Calculated properties

crystal & space group & system & method & remark & result & observed \\
\hline
Sc$_4$Zr$_2$Al$_2$ON & I4/mmm & same cell size and shape as Sc$_4$Zr$_2$In$_2$ON & GGA-PBEsol & - & lowest Γ-point phonon frequency excluding acoustic modes (imaginary reported as negative) 83.15 1/cm & - \\
In$_2$AlGaP$_2$Sb$_2$ & Cm & - & GGA-PBEsol & doubtful: the gap is so narrow that the bands may be inverted & m$_h$* (harmonic average over directions) 0.082 m_0 & - \\
Ga$_5$Al$_3$Sb$_4$As$_4$ & Amm2 & +1.5% [100] uniaxial strain & PET-OMat-S (machine-learned potential) & without LO-TO splitting & ω$_{max}$(Γ) 327 1/cm & - \\
ZnP$_2$ & I4$_1$22 & - & GGA-PBEsol & - & m$_h$* (harmonic average over directions) 0.246 m_0; modulus of rigidity (Hill average) 41.61 GPa; E$_{Hill}$ 103.5 GPa; C$_{11}$ 89.62 GPa; C$_{12}$ 58.89 GPa & ZnP2 (P21/c): hole mass = 4.27 m_e (along a, exciton reflectivity and transmission spectra); ZnP2 (P41212): shear modulus = 39.3 GPa (single crystal, ultrasonic velocities) \\